Calculated properties

r²SCAN predicts that Rb8Na4Bi3As in Imm2 has a bulk modulus of 13 GPa.

MACE-MPA-0 (machine-learned potential) gives WMoIrAg in Pmm2 a bulk modulus of 217 GPa.

bond-order (force field) gives Cd4ZnTe5 in Cm a bulk modulus of 40 GPa.

r²SCAN predicts that Mg4Ga2BiSbN8 in Pm has a bulk modulus of 135 GPa.

PET-MAD-S 1.6 (machine-learned potential) predicts that LiBaInCl6 in P312 has a bulk modulus of 28 GPa.

optB88-vdW predicts that HfSbSe4 in C2/m has a bulk modulus of 32 GPa.

PET-OMat-S (machine-learned potential) gives MnGaAl2 in I4/mmm a bulk modulus of 108 GPa.

r²SCAN predicts that V5RuFe4 in P4/mmm (remark: doubtful) has a bulk modulus of 131 GPa.

GGA-PBEsol gives Ba3As2O2Se6 in P-3m1 a bulk modulus of 30 GPa.

rVV10 gives ReSTe in P-1 a bulk modulus of 51 GPa.

r²SCAN predicts that Ca2C3 in Pnnm has a bulk modulus of 66 GPa. In experiments on Ca2C3 (monoclinic C2/m), the bulk modulus is 84 GPa (synchrotron powder XRD on decompression).

GGA-PBEsol predicts that wolframite-type scandium tantalate has a bulk modulus of 184 GPa.